Computed values

crystal  symmetry  case  functional  remark  result  experimental value
La$_6$ZrO$_{12}$  R$\bar{3}$, rhombohedral  $\mathrm{Zr_{La}}^{×}$ defect, 38-atom supercell, elemental reference states  SevenNet-l3i5 (machine-learned potential)  -  energy of formation -1.8 eV  -
Ge2S3Se  -  sheet  DFT-LDA  -  electron affinity χ 6.0 eV  -
Ni2CoCu5Al8  Amm2  -  r2SCAN meta-GGA  -  density of states N(E) averaged over approximately E$_F$ ± 0.4 eV 0.239 states/eV per atom; energy relative to the composition-weighted average of NiCu$_3$Al$_4$ and NiCo$_3$Al$_4$ in their Cmmm forms -14.64 meV atom⁻¹  -
Sc2ZnAl2  P4/mbm  Sn substituting for Al, 1 in 16  PET-MAD-S 1.6 (machine-learned potential)  -  energy of substitution -0.3 eV  -
WReTe$_4$  P$\bar{1}$, triclinic  -  r2SCAN+D3(BJ)  -  calculated band gap E$_g$ 0.0 eV  -
FeSi2  Fm-3m  (110) surface, 9.4 Å film  r2SCAN+rVV10  -  calculated band gap E$_g$ 0.0 eV  bulk FeSi2 (β, Cmce): band gap 0.86 eV (quasidirect)
ordered Sb$_2$S$_{1.5}$Se$_{0.5}$Te  Cm, monoclinic  $\mathrm{Bi_{Sb}}$ defect (next to 6 Te), 1/12 substitution  optB88-vdW  -  energy of substitution -0.2 eV  -
CaYAgAl  F$\bar{4}$3m, cubic  -  DFT (PBEsol)  without LO-TO splitting  highest-frequency Γ mode without LO–TO splitting 232 1/cm  -
Ba$_2$AuO$_2$I(11$\bar{2}$0) surface  R$\bar{3}$m, rhombohedral  4.3 Å slab  r2SCAN meta-GGA  -  calculated band gap E$_g$ 2.7 eV  -
Ta$_2$Nb(100) surface  I4/mmm, tetragonal  11.5 Å slab  HSE06 hybrid DFT  -  density of states N(E) averaged over approximately E$_F$ ± 0.2 eV 0.816 states/eV per atom  -
δ-Pd$_2$Al$_3$  P$\bar{3}$m1, trigonal  $\mathrm{Ni_{Al}}$ defect (11-fold site), 1/27 substitution  r2SCAN-L  doubtful: it includes the strain energy of another functional's geometry  energy of substitution 1.5 eV  -
AuAsS  Pca2$_1$, orthorhombic  -  rev-vdW-DF2  -  V/N 22 Å³ per atom  -
La$_2$Rh$_5$B$_4$  Fmmm, orthorhombic  -  r2SCAN meta-GGA  -  V/N 14 Å³ per atom  volume 14.17 Å³/atom (diffraction)
SrAuBi(11$\bar{2}$0) surface  P$\bar{6}$m2, hexagonal  14.3 Å slab  r2SCAN meta-GGA  -  surface formation energy 0.6 J m⁻²  -
Pb8SeS5Te2  Fmm2  -  PET-OMat-S (machine-learned potential)  -  ΔH$_f$ -0.5 eV atom⁻¹  -
Pt5Pd2Zn  Pbam  Fe substituting for Pd, 1 in 8  r2SCAN meta-GGA  -  density of states N(E) averaged over approximately E$_F$ ± 0.4 eV 0.933 states/eV per atom; spin polarisation in the vicinity of the Fermi level -3.69 %; cell spin magnetic moment 6.215 μB; largest on-site spin moment 3.557 μB  -
L12 MnNi3  Pm-3m  Ga substituting for Ni, 1 in 24  r2SCAN+rVV10  doubtful  cell spin magnetic moment 43.34 μB  -
stishovite (silica)  -  $\mathrm{V_{Si}}^{×}$ defect, 24-atom host supercell  r2SCAN meta-GGA  doubtful: the moment doesn't fit the electron count, so bands are partly filled on this k-mesh  cell spin magnetic moment 3.876 μB; largest on-site spin moment 0.518 μB  -
ordered Cs$_2$S$_{0.5}$Se$_{0.5}$  R$\bar{3}$m, rhombohedral  $\mathrm{V_{Cs}}^{×}$ defect (10-fold site), 24-atom host supercell  r2SCAN meta-GGA  -  calculated largest energy gap near the Fermi level 2.295 eV; calculated ε(lowest unoccupied) − ε(highest occupied) 0.000 eV  -
MgTi2FeIr2Ga2  P-4m2  neutral Ti-on-Ir antisite (8-fold site), 32-atom cell  DFT (PBEsol)  -  density of states N(E) averaged over approximately E$_F$ ± 0.4 eV 0.594 states/eV per atom; spin polarisation in the vicinity of the Fermi level -7.78 %; cell spin magnetic moment 1.121 μB; largest on-site spin moment 0.621 μB  -
InGa3PAs3  P1  (010) surface, 4.0 Å film  r2SCAN meta-GGA  -  surface formation energy 0.5 J m⁻²  -
ordered Ta$_{0.5}$Nb$_{0.5}$Ru$_3$  I4/mmm, tetragonal  -  r2SCAN meta-GGA  -  lattice parameter a 5.478 Å; length of lattice vector c 15.47 Å  -
CaMg2Au2  P2/m  Pd substituting for Au, 1 in 12  DFT (PBEsol)  -  density of states N(E) averaged over approximately E$_F$ ± 0.4 eV 0.451 states/eV per atom  -
Hf$_2$ZrSiC$_4$(11$\bar{2}$0) surface  P3m1, trigonal  5.2 Å slab  r2SCAN meta-GGA  -  surface formation energy 1.9 J m⁻²  -
ruthenium monoboride (RuB)  P6$_3$/mmc, hexagonal  (10$\bar{1}$0) facet, 4.9 Å slab  DFT (PBEsol)  -  vacuum work function 5.3 eV  -
MgCdZn2Se4  P3m1  neutral Cd-on-Mg antisite, 32-atom cell  HSE06 hybrid DFT  -  average outward movement of the atoms coordinating the defect site 0.066 Å; maximum atomic displacement in the host lattice 0.072 Å  -
MgRu$_2$Sn$_2$(100) surface  P4/mbm, tetragonal  7.4 Å slab  r2SCAN meta-GGA  -  density of states N(E) averaged over approximately E$_F$ ± 0.2 eV 0.988 states/eV per atom  -
lithium azide (LiN$_3$)  -  -  HSE06 hybrid DFT  -  calculated minimum direct band gap 5.604 eV  -
MgHfAl2  P4/mmm  neutral Mg vacancy, 32-atom cell, from the pure elements  MACE-MPA-0 (machine-learned potential)  -  energy of formation 1.3 eV  -
Ti$_2$As  P31m, trigonal  $\mathrm{Nb_{Ti}}$ defect (12-fold site), 1/18 substitution  DFT (PBEsol)  -  energy of substitution 0.8 eV  -
LiVN$_2$  I$\bar{4}$2d, tetragonal  $\mathrm{Ti_{V}}$ defect, 1/10 substitution  TASK  -  cell spin magnetic moment 1 μB; largest on-site spin moment 0.063 μB  -
ordered Sr$_{0.5}$Ca$_{0.5}$N$_2$  C2, monoclinic  $\mathrm{Lu_{Sr}}$ defect, 1/4 substitution  DFT (PBEsol)  -  energy of substitution -0.4 eV  -